Calculated properties

| compound | symmetry | case | method | remark | result | lab value |
|---|---|---|---|---|---|---|
| Sn₂Ge₂SSe₃ | Pm | under biaxial strain of +1.5% in the (001) plane | r2SCAN+rVV10 | - | calculated E_g (direct) 1.386 eV | - |
| MnMoCS | P-6m2 | - | MACE-MPA-0 (machine-learned potential) | - | ΔE_f -0.17 eV atom⁻¹ | - |
| C15 Mo₂Zr | Fd-3m | (001) biaxial strain, ε_∥ = +1.6%, ε_⊥ = 0 | EAM (force field) | without LO-TO splitting | highest Γ-point phonon frequency 291 1/cm | - |
| Zn₅Se₄Te | I-4m2 | - | PBEsol | - | calculated E_g (direct) 0.987 eV | - |
| NbCu | Pm-3m | - | PET-OMat-S (machine-learned potential) | - | ΔE_f 0.20 eV atom⁻¹ | - |
| AlGa₂As₂Sb | I-4m2 | - | PBEsol | - | calculated E_g (direct) 0.260 eV | - |
| HfZr2NbO8 | I-42m | - | PBEsol | - | volume per atom 10.9 Å³/atom | - |
| Sc₃GaO₆ | R3 | - | r2SCAN | - | lattice parameter a 5.262 angstrom; c-axis lattice parameter 14.06 angstrom; crystallographic density D_x 4.439 g/cm^3; ⟨d_NN⟩ 2.016 angstrom; shortest Ga nearest-neighbour distance 1.962 angstrom; distance from Ga to its farthest first-shell neighbor 2.096 angstrom | - |
| L12-ordered Pd₃Ni | - | - | LDA | doubtful | magnetization M 0.33 μB/atom | - |
| In₂ClBr | - | 2D slab, biaxial in-plane strain ε = +3% | HSE06@PBE | doubtful | electron affinity 2.45 eV | - |
| PbSrHf2O6 | Pmm2 | - | PBE | doubtful | conduction-band effective mass 1.08 m_e | - |
| V₅HfN₆ | P-6m2 | - | PBE | - | volume per atom 9.1 Å³/atom | - |
| Ti₂SrPbO₆ | P4mm | - | PBEsol | doubtful | conduction-band effective mass 0.64 m_e | - |
| AlGaN₂ | R3m | +4.5% shear deformation between [11-20] and [1-100] | PBEsol | - | E_strained − E_unstrained 9.085 meV per atom; τ 5.920 GPa | - |
| platinum | Fm-3m | - | PBEsol | - | volume per atom 15.0 Å³/atom | volume = 15.08 Å³/atom (diffraction) |
| WIn₆SSe₄ | - | 2D slab | PBE+D3(BJ) | doubtful: a label or description may not fit the structure that was computed | calculated bandgap energy 0.00 eV | - |